1. Yb2CdS4 (Fd-3m): r2SCANh (remark: in its own antiferromagnetic order) net spin moment 0.00 μ_B/atom
2. hexagonal PbTaSe2 (P-6m2): HSE net spin moment 0.05 μ_B/atom
3. monoclinic Mo2S3 (P2_1/m): r2SCAN-L net spin moment 0.03 μ_B/atom
4. Na7Co2O6 (C2/c): HSE06+D3 net spin moment 0.07 μ_B/atom
5. Heusler Co2MnSi (Fm-3m): RPBE net spin moment 1.25 μ_B/atom [observed: saturation moment per atom = 1.25 μB (Heusler L2_1, low temperature magnetometry)]
6. cubic CoSe2 (Pa-3): vdW-DF-cx net spin moment 0.00 μ_B/atom
7. spinel HgCr2S4: PBE0 net spin moment 0.86 μ_B/atom [observed: saturation moment per atom = 0.8571 μB (2 K, SQUID magnetometry)]
8. NbMn2 (P63/mmc): revPBE+D3 (remark: in its own antiferromagnetic order) net spin moment 0.00 μ_B/atom
9. cubic Pd2HfIn (Fm-3m): r2SCANh net spin moment 0.00 μ_B/atom
10. rhombohedral VCl3 (R-3): r2SCAN+D3 (remark: in its own antiferromagnetic order) net spin moment 0.00 μ_B/atom
11. C1b MnNiSb: r2SCAN+D3 net spin moment 1.35 μ_B/atom [observed: saturation moment per atom = 1.28 μB (C1b)]
12. hexagonal La5Ge3 (P6_3/mcm): vdW-DF2 net spin moment 0.00 μ_B/atom
13. B2 ScIr (Pm-3m): r2SCANh net spin moment 0.00 μ_B/atom
14. hexagonal Ti2Ga (P6_3/mmc): OFR2 net spin moment 0.00 μ_B/atom
15. monoclinic V6O13 (C2/m): PBE+D3 net spin moment 0.21 μ_B/atom
16. ZnCr2O4 (Fd-3m): revPBE (remark: in its own antiferromagnetic order) net spin moment 0.00 μ_B/atom
17. orthorhombic LiEuPSe4 (Ama2): HSE06+D3 (remark: in its own antiferromagnetic order) net spin moment 0.00 μ_B/atom
18. hcp Tm (P63/mmc): GGA-PBE (remark: 4f moments left out) net spin moment 0.00 μ_B/atom [observed: saturation moment per atom = 7 μB (extrapolated to 0 K)]
19. orthorhombic BaEr2CuO5 (Pnma): revPBE (remark: in its own antiferromagnetic order; 4f moments left out) net spin moment 0.00 μ_B/atom
20. hcp Y (P6_3/mmc): HSE net spin moment 0.71 μ_B/atom
21. MnTiO3-I: PBE0 (remark: in its own antiferromagnetic order) net spin moment 0.00 μ_B/atom
22. cubic CeIn3 (Pm-3m): HSE (remark: in its own antiferromagnetic order) net spin moment 0.00 μ_B/atom
23. C15 GdFe2: BEEF-vdW net spin moment 1.13 μ_B/atom [observed: net moment = 1.31 μB/atom (at 5 K, by SQUID magnetometry, on a polycrystal)]
24. Co2SiO4 (Pnma): r2SCANh net spin moment 0.21 μ_B/atom
25. tetragonal UAs2 (P4/nmm): vdW-DF-cx (remark: in its own antiferromagnetic order) net spin moment 0.00 μ_B/atom
26. orthorhombic NaOsO3 (Pnma): vdW-DF3-opt2 (remark: in its own antiferromagnetic order) net spin moment 0.00 μ_B/atom
27. orthorhombic KFeO2 (Pbca): r2SCAN+U (remark: in its own antiferromagnetic order) net spin moment 0.00 μ_B/atom
28. GdRh (Pm-3m): GGA-PBE net spin moment 3.51 μ_B/atom [observed: GdRh (phase not stated): saturation moment per atom = 3.3 μB (4.2 K)]
29. cubic Co2FeGa (Fm-3m): revPBE net spin moment 1.26 μ_B/atom [observed: saturation moment per atom = 1.292 μB]
30. tugarinovite (MoO2): BLYP net spin moment 0.00 μ_B/atom
31. hexagonal Mo5Ge3 (P6_3/mcm): vdW-DF-cx net spin moment 0.00 μ_B/atom
32. half-Heusler MnPtSn (F-43m): PBE+D3 net spin moment 1.20 μ_B/atom [observed: saturation moment per atom = 1.17 μB (ground state)]